DFT results

r2SCAN+U gives Ba2MgMoO6 (space group Fm-3m) a calculated Eg^dir of 2.60 eV. Experimentally, it has a band gap of 2.7 eV (powder, diffuse reflectance). r2SCAN gives Ca₃PbSe₄ (space group Pm3̄m) (remark: the crystal is unstable) a decomposition energy for Se(s) loss of 1.25 eV per Se atom. r2SCAN+rVV10 gives Ni(SCN)₂ (space group C2/m) a crystallographic density Dx of 2.65 g/cm^3, a ΔE vs. competing phases of 313 meV/atom and a cohesive energy per atom of 5.05 eV atom⁻¹. r2SCAN predicts that KMn₂AsS (space group Pnma) has an E_form of -0.86 eV atom⁻¹.